First-principles data

Calculations on Ta₂MoN₃ (tantalum molybdenum nitride) [P3, no. 143] with MACE-MPA-0 (machine-learned potential) yield a cell volume per atom of 11.1 Å³ per atom. With revPBE, we obtain for cuprous oxide [Pn-3m, no. 224] a cell volume per atom of 13.7 Å³ per atom. In the lab, it shows a volume of 12.96 Å³/atom (diffraction). Calculations on Ge₁₁Sn [P3m1, no. 156] with PBEsol yield a cell volume per atom of 23.8 Å³ per atom. Calculations on BiRuO₃ (bismuth ruthenium oxide) [R3c, no. 161] (-1.2% uniaxial strain along [0001]) with PBEsol yield a cell volume per atom of 11.7 Å³ per atom.